Computed values

Compound & Symmetry & System & observed & Theory & Result \\
\hline
LiLa2NbO6 & P21/c & (011) surface & - & DFT-r2SCAN & surface energy γ 0.89 J m⁻² \\
NiO & Fm-3m & - & - & DFT (HSE06) & HSE06 starting-point band gap for G0W0 4.45 eV \\
ZrTi2O6 & P1 & - & - & r2SCAN+U & compression modulus 180 GPa \\
BiMg2FeO6 & R3 & - & - & DFT-r2SCAN & net magnetization 0.00 μB per atom \\
LiNbO3-type MnTiO3 & - & - & bulk modulus 179 GPa (powder, 300 K, X-ray diffraction in a diamond anvil cell) & DFT-HSE06 & K_HSE06 168 GPa; shear modulus (HSE06) 72 GPa; HSE06 Young's modulus 190 GPa \\
Ti6BAs2 & P-62m & - & - & DFT-r2SCAN & average volume per atom 14.8 Å3/atom \\
(130)-oriented Na2CaI4 surface & Cmmm & - & - & r2SCAN+rVV10 & surface energy γ 0.28 J m⁻² \\
Mn(C4H4N8)(OH)2·4H2O & P-1 & - & volume 9.39 Å³/atom (293 K, diffraction) & r2SCAN+rVV10 & average volume per atom 8.6 Å3/atom \\